We ran derived from the RPA on formation and cohesion (on r2SCAN's orbitals) on the Li-Sn compound Li<sub>5</sub>Sn (Cmcm) and found that its random-phase approximation (RPA) formation energy E<sub>f</sub> normalized per Li atom is -0.39 eV.

When the Mn-Pd compound Mn<sub>2</sub>Pd (I4/mmm) is calculated with r²SCAN, the magnetization M is 0.00 Bohr magnetons per atom.

We ran r²SCAN on sodium copper zirconium fluoride (NaCuZr<sub>2</sub>F<sub>11</sub>) (P-1) and found that its mean atomic volume is 14.0 Å^3/atom.

We ran r2SCAN+rVV10 on BaCoOS (Cmcm) and found that its mean atomic volume is 18.8 Å^3/atom.

We ran rev-vdW-DF2 on GeICl (P4mm) and found that its theoretical density is 3.90 g/cm^3.

We ran r2SCAN+D4 on Sb2TeSe2 (R3m) and found that its mean atomic volume is 29.2 Å^3/atom. Experimentally, it has a volume of 28.79 Å³/atom (diffraction).

When NaCu<sub>2</sub>H<sub>3</sub>S<sub>2</sub>O<sub>10</sub> (C2/m) is calculated with r²SCAN, the heat of formation is -1.33 eV atom⁻¹.

We ran r2SCAN+D4 on Pt<sub>2</sub>COCl<sub>4</sub> (P-1) and found that its magnetization M is 0.00 Bohr magnetons per atom.

When Ni3Al (P63/mmc) is calculated with r²SCAN, the mean atomic volume is 11.0 Å^3/atom.

When potassium gold fluoride (KAuF<sub>4</sub>) (P4/mcc) is calculated with r²SCAN, the theoretical density is 4.79 g/cm^3 and the E<sub>coh</sub> per atom is 3.21 eV atom⁻¹. Experimentally, KAuF4 (KBrF4 type, I4/mcm) has a density of 5.07 g/cm³ (powder, X-ray density).

When rubidium bromide (RbBr<sub>7</sub>) (R-3m) is calculated with r2SCAN+rVV10, the mean atomic volume is 35.5 Å^3/atom.

When LiH<sub>2</sub>PO<sub>2</sub> (C2/m) is calculated with r2SCAN+rVV10, the theoretical density is 1.64 g/cm^3, the decomposition energy (negative if stable) is 55 meV atom⁻¹ and the E<sub>coh</sub> per atom is 4.08 eV atom⁻¹.

When Li5AlO4 (Pmmn) is calculated with PBEsol, the theoretical density is 2.26 g/cm^3. Measurements on Li5AlO4 (phase not stated) find a density of 2.22 g/cm³.

When yttrium copper telluride (YCu<sub>3</sub>Te<sub>3</sub>) (R-3) is calculated with r2SCAN+rVV10, the heat of formation is -0.60 eV atom⁻¹.

We ran PBE on rubidium thorium oxide (Rb<sub>4</sub>Th<sub>3</sub>O<sub>8</sub>) (R-3m) and found that its mean atomic volume is 20.9 Å^3/atom.

When Tl<sub>3</sub>PS<sub>4</sub> (R3m) is calculated with HSE06, the calculated E<sub>g</sub> (direct) is 2.22 eV. Experiment gives Tl3PS4 (Pnma) a band gap of 2.2 eV (from P K emission and absorption edges, error 0.3 eV, X-ray emission and absorption).